Calculated properties

We ran r2SCAN+SOC on the (110) surface of Ta5W3 (space group P4/mmm) (11.4 Å film) and found that its density of states within about 0.2 eV of the Fermi level is 0.841 states/eV per atom.

We ran DFT-LDA on a (110)-oriented surface of monoclinic BaPt2Sb2 (space group #12) (9.5 Å thick) and found that its density of states within about 0.2 eV of the Fermi level is 0.534 states/eV per atom.

We ran GGA-PBEsol on Hf5Ru4Ni (space group P4/mmm) and found that its density of states within about 0.2 eV of the Fermi level is 0.604 states/eV per atom.

When a (10-10)-oriented surface of hexagonal MnCuGa (space group #189) (20.1 Å thick) is calculated with GGA-PBEsol, the density of states within about 0.2 eV of the Fermi level is 0.586 states/eV per atom, the spin polarisation near the Fermi level is -41.75 % and the largest spin moment on one atom is 3.464 μB.

When the (010) surface of Rb4Hg2O (space group C2/m) (10.6 Å film) is calculated with HSE06 hybrid DFT, the density of states within about 0.2 eV of the Fermi level is 0.459 states/eV per atom.

We ran r2SCAN+rVV10 on monoclinic Fe3Pt2Ni (space group #12) and found that its density of states within about 0.2 eV of the Fermi level is 0.575 states/eV per atom, its spin polarisation near the Fermi level is -47.81 % and its largest spin moment on one atom is 3.182 μB.

When the (001) surface of ScGe2 (space group Cmcm) (9.4 Å film) is calculated with HISS, the density of states within about 0.2 eV of the Fermi level is 0.278 states/eV per atom.

We ran MS-B86bl on a (110)-oriented surface of tetragonal Hf5In (space group #123) (6.6 Å thick) and found that its density of states within about 0.2 eV of the Fermi level is 1.074 states/eV per atom.

When a (110)-oriented surface of tetragonal MgSc2Ir (space group #123) (17.6 Å thick) is calculated with GGA-PBEsol (remark: doubtful), the density of states within about 0.2 eV of the Fermi level is 0.664 states/eV per atom.

When a (11-20)-oriented surface of trigonal BaYPd2Ga2 (space group #164) (4.5 Å thick) is calculated with GGA-PBEsol, the density of states within about 0.2 eV of the Fermi level is 0.912 states/eV per atom.

We ran rVV10 on a 2D sheet of rhombohedral ZrTe2 (space group #166) (layer count 4) and found that its density of states within about 0.2 eV of the Fermi level is 0.302 states/eV per atom.

We ran BEEF-vdW on a (100)-oriented surface of tetragonal Mg5Zn4 (space group #139) (17.5 Å thick) and found that its density of states within about 0.2 eV of the Fermi level is 0.399 states/eV per atom.

We ran GGA-PBEsol on hexagonal ScIrSn (space group #189) and found that its density of states within about 0.2 eV of the Fermi level is 0.556 states/eV per atom.

We ran GGA-PBEsol on β-FeB (space group Pnma) and found that its density of states within about 0.2 eV of the Fermi level is 0.792 states/eV per atom, its spin polarisation near the Fermi level is -76.29 % and its largest spin moment on one atom is 1.177 μB. In the lab, FeB (Pnma) shows an ordered moment of 1.1 μB (for Fe, 4 K, magnetisation).

When a (110)-oriented surface of tetragonal Y2ScCu3 (space group #123) (9.5 Å thick) is calculated with GGA-PBEsol, the density of states within about 0.2 eV of the Fermi level is 0.880 states/eV per atom.

When a (10-10)-oriented surface of trigonal Pd2Te3 (space group #164) (7.1 Å thick) is calculated with r2SCAN meta-GGA, the density of states within about 0.2 eV of the Fermi level is 0.348 states/eV per atom.

When a (11-20)-oriented surface of hexagonal ThCd2 (space group #191) (5.0 Å thick) is calculated with GGA-PBEsol (remark: doubtful), the density of states within about 0.2 eV of the Fermi level is 1.073 states/eV per atom.

We ran BEEF-vdW on a (11-20)-oriented surface of rhombohedral Ba2AgSi (space group #160) (9.1 Å thick) and found that its density of states within about 0.2 eV of the Fermi level is 0.710 states/eV per atom.

When a (110)-oriented surface of tetragonal Ta3Pt4 (space group #139) (11.9 Å thick) is calculated with optPBE-vdW, the density of states within about 0.2 eV of the Fermi level is 0.547 states/eV per atom.

We ran HSE06+D3(BJ) on a sheet of NbS2 (space group P-6m2) (3 layers) and found that its density of states within about 0.2 eV of the Fermi level is 0.749 states/eV per atom.

We ran vdW-DF3-opt1 on a (101)-oriented surface of tetragonal BaLa2O2 (space group #139) (8.1 Å thick) and found that its density of states within about 0.2 eV of the Fermi level is 1.082 states/eV per atom.

When the (010) surface of YAgSi (space group Pnma) (8.3 Å film) is calculated with WC, the density of states within about 0.2 eV of the Fermi level is 0.356 states/eV per atom.

We ran AM05 on a (11-20)-oriented surface of hexagonal FeCoPt (space group #187) (8.2 Å thick) and found that its density of states within about 0.2 eV of the Fermi level is 0.803 states/eV per atom, its spin polarisation near the Fermi level is -61.69 % and its largest spin moment on one atom is 3.023 μB.

We ran r2SCAN meta-GGA on trigonal TaSi2C3 (space group #156) and found that its density of states within about 0.2 eV of the Fermi level is 0.437 states/eV per atom.

We ran MGGAC on a (110)-oriented surface of cubic PtPdCu2 (space group #225) (10.5 Å thick) and found that its density of states within about 0.2 eV of the Fermi level is 1.188 states/eV per atom.

We ran r2SCAN+D3(BJ)-ATM+SOC on a (11-20)-oriented surface of rhombohedral Ta2AlC (space group #160) (6.1 Å thick) and found that its density of states within about 0.2 eV of the Fermi level is 0.478 states/eV per atom.

When a (100)-oriented surface of orthorhombic HfTi2N2 (space group #71) (9.3 Å thick) is calculated with r2SCAN+D3(BJ)-ATM+SOC, the density of states within about 0.2 eV of the Fermi level is 0.592 states/eV per atom.

We ran r2SCAN+rVV10 on a (100)-oriented surface of tetragonal W4Mn (space group #87) (3.4 Å thick) and found that its density of states within about 0.2 eV of the Fermi level is 0.891 states/eV per atom, its spin polarisation near the Fermi level is -38.25 % and its largest spin moment on one atom is 3.677 μB.

When a (100) thin film of NbMo2Al8 (film thickness ~14 Å, plane indexed on the ordered lattice) is calculated with GGA-PBEsol, the density of states within about 0.2 eV of the Fermi level is 0.430 states/eV per atom.

We ran HSE12s on a (010)-oriented surface of monoclinic Ca3Pd2Sn3 (space group #12) (9.2 Å thick) and found that its density of states within about 0.2 eV of the Fermi level is 0.426 states/eV per atom.

When a (100)-oriented surface of orthorhombic MoPt2 (space group #71) (9.6 Å thick) is calculated with HSE06 hybrid DFT, the density of states within about 0.2 eV of the Fermi level is 0.404 states/eV per atom.

When a (100)-oriented surface of tetragonal Ti2RuSi2 (space group #127) (9.2 Å thick) is calculated with HSE06 hybrid DFT, the density of states within about 0.2 eV of the Fermi level is 0.418 states/eV per atom.